Ta4MoRuC2N4 [Cm] (+1.5% biaxial strain in the (001) plane) was studied in AM05, where its atomic volume equals 11 Å3/atom.
SrYAgSe3 [Cmcm] (+1.5% biaxial strain in the (100) plane) was studied in r2SCAN+rVV10, where its computed band gap Eg equals 1.7 eV.
Within GFN1-xTB (tight binding), wurtzite InN (+2.25% biaxial strain in the (0001) plane) is found to have an atomic volume of 18 Å3/atom. Measurements on unstrained InN (P63mc) find a volume of 15.39 Å³/atom (diffraction).
Within r²SCAN, MnAl [Pm-3m, No. 221] is found to have an atomic volume of 14 Å3/atom.
Co2MnGa [P4/mmm] (P4/mmm order with 67% unlike pairs) was studied in PBEsol, where its mean density of states in a window of roughly ±0.4 eV centred on EF equals 0.670 states/eV per atom, its spin polarization near the Fermi level equals 55.66 %, its maximum local spin moment equals 2.932 μ_B and its configurational energy (Fm-3m ordering taken as zero) equals 41.48 meV per atom. As measured, Co2MnGa (L21, Fm-3m) has an ordered moment of 3 μB (for Mn).
PdN2F14 [I4/m, No. 87] (+1.5% biaxial strain in the (001) plane) was studied in rev-vdW-DF2, where its atomic volume equals 13 Å3/atom.
Within GLLB-SC, ordered In0.5Al0.5P0.5As0.5 [Pmm2, No. 25] is found to have a harmonic mean of the directional hole effective masses of 0.248 m₀.
Within optB88-vdW, NiCr2TiO6 [R3] is found to have a net magnetization of 0.4 μB/atom.
Within PBEsol, NbO2 [C2/m, No. 12] is found to have an E_form of -2.6 eV/atom. Measurements on Nb2O4 (I41/a) find a formation enthalpy of -387.8 kcal/mol (298 K).
Within HSE06, cubic perovskite KNbO3 (+1% uniaxial strain along [001]) is found to have a computed direct gap Eg,dir of 3.531 eV, an optical transition energy (median) of 7.192 eV, a strain energy of 1.405 meV per atom and a uniaxial stress σ (positive in tension) of 3.878 GPa.
Within optB86b-vdW, Pt2Cu7 [Immm, No. 71] is found to have a mean density of states in a window of roughly ±0.2 eV centred on EF of 0.460 states/eV per atom.
Within HSE06+D3, Hf2TiSSe5 [P3m1, No. 156] (+1.5% biaxial strain in the (0001) plane, other dimensions held) is found to have a computed direct gap Eg,dir of 0.915 eV, a strain energy of 5.192 meV per atom and an average in-plane normal stress (+ tensile, − compressive) of 2.222 GPa.
Within rMS-RPBEl, CdSn4Se5 [I4/m] (remark: doubtful: so small a gap may close between the k-points) is found to have a computed band gap Eg of 0.0 eV.
Within SevenNet-0 (machine-learned potential), ZnO [P3m1, No. 156] is found to have an atomic volume of 12 Å3/atom. In experiments on ZnO (P63mc), the volume is 11.90 Å³/atom (293 K, diffraction).
NbPd7 [Fm-3m, No. 225] (at 3 GPa) was studied in PBEsol, where its Poisson's ratio νH in the Hill approximation equals 0.335, its longitudinal sound velocity vl (polycrystalline) equals 5.393 km s⁻¹, its transverse acoustic velocity vT in polycrystalline form equals 2.689 km s⁻¹ and its θD from elastic constants equals 367.5 K.
Co3Ni4Pd [P2/m] was studied in PET-OMat-S (machine-learned potential) (remark: without LO-TO splitting), where its highest-frequency Γ mode without LO–TO splitting equals 265 cm⁻¹.